Na2Mg2CTe (Pmm2); DFT (r2SCAN) (remark: doubtful); near-Fermi-level density of states (DOS, window half-width ≈ 0.2 eV): 0.030 states/eV per atom
InAl₃O₆ (Cm, no. 8); TPSS; average electron effective mass: 0.34 mₑ
Al₄Te₂SeS (Pm, no. 6), (100) plane strained biaxially by +0.5%; PET-OMat-S (machine-learned potential); V/N: 29.3 Å³ per atom
GeSi3O8 (Immm), -0.75% biaxial strain in the (001) plane; DFT (PBE); calculated Eg: 3.25 eV
Se (P3121), +2% uniaxial strain along [0001]; PET-OMat-S+D3(BJ) (machine-learned potential); V/N: 25.3 Å³ per atom; vs expt.: unstrained Se (P3121): volume = 26.10 Å³/atom (diffraction)
CdS (P6₃mc, no. 186), at a pressure of 1.5 GPa; PET-MAD-S 1.6 (machine-learned potential); V/N: 24.8 Å³ per atom; vs expt.: CdS (F-43m) at ambient pressure: volume = 24.81 Å³/atom (diffraction)
shandite-type Rh₃Pb₂S₂; DFT (PBE) (remark: doubtful: it includes the strain energy of another functional's geometry); formation energy from the elements: -0.33 eV per atom
NaLaHf₂O₆ (P4/mmm, no. 123), lattice fixed to that of NaLaTi₂O₆; DFT (PBE); average nearest-neighbor distance: 2.101 angstrom; average of the 6 shortest interatomic distances from the Hf site: 1.969 angstrom
BaHfO₂F₂ (R3m, no. 160); SevenNet-0 (machine-learned potential); V/N: 14.9 Å³ per atom
CdI2-type SnSe₂, (0001) plane strained biaxially by +2.4%; PBE+D3(BJ) (remark: without LO-TO splitting); highest Γ-point phonon frequency: 228 cm^-1
SnSiO4 (Cmmm), +1% biaxial strain in the (001) plane, other dimensions held; DFT (PBEsol); strain energy Es: 2.789 meV per atom; average of the two in-plane principal stresses (tension taken as positive): 4.932 GPa
Hg₂SSe (R3̄m, no. 166); TPSS; V/N: 22.7 Å³ per atom
NbW₃S₈ (Pmm2, no. 25); PET-OMAD-S (machine-learned potential) (remark: doubtful: it includes the strain energy of another functional's geometry); formation energy from the elements: -0.97 eV per atom
B2 TiCo (Pm3̄m, no. 221), under uniaxial strain of -0.75% in the [111] direction; AM05 (remark: doubtful); calculated Eg: 0.00 eV; vs expt.: unstrained TiCo (Pm-3m): band gap = 0 eV (a metal, no gap)
Fe₃NiP₄ (Pm, no. 6), under uniaxial strain of -1.5% in the [100] direction; optB88-vdW; near-Fermi-level density of states (DOS, window half-width ≈ 0.2 eV): 0.370 states/eV per atom; strain energy Es: 2.856 meV per atom; uniaxial stress (tension positive): -5.172 GPa
FePtNi₂ (R3̄m, no. 166), under uniaxial strain of -0.5% in the [0001] direction; EAM (force field); V/N: 11.9 Å³ per atom